Formula & Space group & System & Functional & Remark & Result & measured \\
\hline
Fe$_{7}$Ni intermetallic & P2/m & - & EAM (force field) & - & lowest Γ-point phonon frequency excluding acoustic modes (imaginary reported as negative) 73.46 cm^-1 & - \\
silver gold chloride (AgAuCl$_{4}$) & C2/m & - & rev-vdW-DF2 & - & theoretical E$_{gap}$ 0.49 eV & - \\
cubic Laves phase PuNi$_{2}$ & - & - & HISS & - & theoretical E$_{gap}$ 0.00 eV & - \\
Na2PdNiO4 & P2/m & spins parallel & AM05 & - & density of states within about 0.4 eV of the Fermi energy 0.382 states/eV per atom; spin polarization near E$_{F}$ 26.08 %; largest on-site spin moment 1.372 μ_B & - \\
Cd$_{6}$STe$_{5}$ & P3m1 & - & PBEsol & - & formation energy -0.39 eV per atom & - \\
Mn2AlPt & P4/mmm & - & HISS & not the ground state & density of states within about 0.2 eV of the Fermi energy 0.392 states/eV per atom; spin polarization near E$_{F}$ -21.81 %; stiffness matrix element C11 94.78 GPa; stiffness matrix element C12 98.75 GPa; stiffness matrix element C13 94.73 GPa; stiffness matrix element C33 186.4 GPa & - \\
Mn2Co3Au3 & Pmmm & - & MACE-MPA-0 (machine-learned potential) & - & bulk elastic modulus 148 GPa & - \\
ruthenium vanadium oxide (RuVO$_{3}$) & R-3 & - & PBEsol & - & theoretical E$_{gap}$ 0.00 eV & - \\
manganese zinc germanide (Mn$_{6}$ZnGe) & P-6m2 & - & PBEsol & - & net magnetization 0.76 μB/atom & - \\
TaW$_{6}$Al intermetallic & R-3m & - & r2SCAN & - & stiffness matrix element C33 463.9 GPa; stiffness matrix element C44 96.55 GPa; VRH Poisson's ratio 0.320; longitudinal sound speed in the polycrystalline material 4.981 km/s; polycrystalline transverse sound velocity 2.564 km/s; elastic Debye temperature θ$_{D}$ 339.4 K & - \\
NaO & Cmce & - & SevenNet-0 (machine-learned potential) & - & V/N 13.7 Å³ per atom & NaO (P-62m): volume 12.48 Å³/atom (diffraction) \\
NbFeIrNi intermetallic & Pmmm & 120° spin spiral & PBEsol & - & net magnetization 0.00 μB/atom & - \\